Compound	Space group	System	expt.	Method	Remark	Result
S6SeTeZr4	-	2D form	-	DFT-HSE06	-	CBM depth below vacuum 5.00 eV
Br3ClCs6O	R-3c	-	-	SevenNet-0 (machine-learned potential)	-	bulk modulus 11 GPa
CdO	Fm-3m	(110) surface, 5.1 Å film	bulk CdO (Fm-3m): optical gap = 2.5 eV (direct)	DFT (LDA)	-	calculated VBM–CBM gap 0.00 eV
Ga4S3Se	P3m1	neutral Vac_Ga (site 1 of 4), 32-atom supercell, referenced to the pure elements	-	PBE+D3(BJ)	-	formation enthalpy 2.67 eV
chromium thiophosphate (CrPS4)	C2/m	2D form, thickness of 2 layers	-	r²SCAN+rVV10	-	hole conductivity effective mass (directional harmonic mean) 0.907 mₑ; highest spin moment of any atom 2.971 μ_B
(100)-oriented AlIn2Sb3 surface	I-4m2	thickness t = 9.1 Å	-	PBE+D3	doubtful: it includes the strain energy of another functional's geometry	γ_surf 0.55 J/m^2
fcc lanthanum	-	-	bulk modulus = 24.8 GPa (fcc)	DFT-r2SCAN	-	bulk modulus 23 GPa
(110)-oriented Al2CoRh surface	P4/mmm	thickness t = 4.2 Å	-	DFT-PBE	-	E_vac − EF 4.68 eV
(11-20)-oriented As2Ga3N surface	P3m1	thickness t = 5.6 Å	-	DFT-PBE	-	γ_surf 0.41 J/m^2
(10-10)-oriented wurtzite zinc oxide surface	P63mc	thickness t = 11.2 Å	electron affinity = 4.6 eV ((10-10) face)	PBE+D3(BJ)+U	-	CBM depth below vacuum 4.72 eV
L11 NiCu	R-3m	(11-20) surface, 3.7 Å film	-	DFT-PBEsol	-	E_vac − EF 4.56 eV
Bi2SSeTe	R3m	-	-	PBE+D3(BJ)	doubtful: the gap is so narrow that the bands may be inverted	effective mass of electrons 0.14 mₑ
(10-10)-oriented C2SiTi surface	P63mc	thickness t = 14.0 Å	-	DFT-PBEsol	-	CBM depth below vacuum 4.38 eV
GaInSe2	Cm	2D form, thickness of 2 layers	-	PBE+D3(BJ)	-	mean nearest-neighbour distance 2.535 Å; height difference Δz between the highest and lowest atoms 13.50 Å; average layer spacing d_avg 8.192 Å
(001)-oriented AgCu surface	P4/nmm	thickness t = 14.3 Å	-	DFT-r2SCAN	-	E_vac − EF 4.33 eV
vacancy-ordered double perovskite Rb2SnBr6	Fm-3m	(111) surface, 12.3 Å film	-	DFT-PBEsol	-	E_vac − E_VBM 6.32 eV
Au2Bi	Fd-3m	neutral Vac_Bi, Bi-rich environment, 24 atoms per supercell	-	DFT-PBEsol	doubtful	formation enthalpy 1.17 eV
(11-20)-oriented BrKO3 surface	R3m	thickness t = 12.1 Å	-	vdW-DF-cx	-	CBM depth below vacuum 2.44 eV
AsHg2I	R3m	Se_As, 25% Se substitution	-	DFT-PBEsol	-	lattice parameter a 4.523 Å; c-axis lattice parameter 22.87 Å; avg. dopant–NN distance (4 neighbors) 2.708 Å; atomic volume change ΔΩ/Ω0 1.040 %
(010)-oriented Ba3P4 surface	Fdd2	thickness t = 4.6 Å	-	HSE06@PBE	-	calculated VBM–CBM gap 1.62 eV
AlGa2InO6	Cm	-	-	DFT-PBEsol	-	calculated VBM–CBM gap 2.29 eV
As2GaIn5N4	Cm	-	-	DFT (LDA)	-	N(E) within ~0.4 eV of EF 0.072 states/eV per atom
N8Si3Zr3	R3	Ge_Si, sublattice concentration 1/6	-	DFT-r2SCAN	doubtful: it includes the strain energy of another functional's geometry	substitution energy 1.95 eV
GaIn2O6Sc	R3	-	-	DFT-PBE	-	cell volume per atom 12.1 Å^3/atom
InN2Sc	R-3m	neutral Vac_In, +2% equibiaxial strain in (0001) ∥ cubic {111}, supercell size: 28 atoms, pure elemental reservoirs	-	MACE-MPA-0 (machine-learned potential)	-	formation enthalpy 0.96 eV
(001)-oriented AsCu2 surface	P4/nmm	thickness t = 5.9 Å	-	PBEsol+D3(BJ)	-	E_vac − EF 5.01 eV
Ga4Bi3Sb	I4mm	S substituting for Bi (site 2 of 2), 1 in 12	-	optB86b-vdW	-	N(E) within ~0.4 eV of EF 0.335 states/eV per atom
(010)-oriented GeSiW surface	Pmmn	thickness t = 8.1 Å	-	DFT-PBE	-	E_vac − EF 4.48 eV
(001)-oriented CoIrSi2 surface	P21	thickness t = 9.2 Å	-	revPBE	doubtful: it includes the strain energy of another functional's geometry	γ_surf 1.32 J/m^2
(11-20)-oriented MoN2W surface	P-6m2	thickness t = 4.3 Å	-	DFT-r2SCAN	-	γ_surf 2.17 J/m^2
Al2BaO6Ti	R-3	-	-	DFT-PBE	-	crystal density 4.014 g cm⁻³; mean nearest-neighbour distance 1.985 Å; lattice parameter a 5.029 Å; average distance from Al to its 3 nearest neighbors 1.894 Å
zinc-blende SiGe	F-43m	(110) surface, 7.9 Å film, hydrogen-capped	-	HSE06@PBE	-	calculated minimum direct band gap 1.849 eV